DFT results

Crystal  Symmetry  Theory  Bulk modulus [GPa]  lab value
Co  Fm-3m  r²SCAN  212  bulk modulus 182 GPa (300 K)
BeSiPON3  P21/m  r²SCAN  220  -
NaSc4B4O2N  P-3m1  r²SCAN  160  -
Sc2ZnB6  Cmmm  r²SCAN  185  -
Tl<sub>2</sub>Hg<sub>2</sub>ZnS<sub>4</sub>  C2/c  r2SCAN+rVV10  30  -
BAsO3  P212121  r²SCAN  16  -
ordered Al<sub>2</sub>Ge<sub>0.5</sub>Si<sub>0.5</sub>Te  I-42m  r2SCAN+rVV10  59  -
A-lanthanum oxide  -  r²SCAN  122  bulk modulus 113 GPa (A-type hexagonal)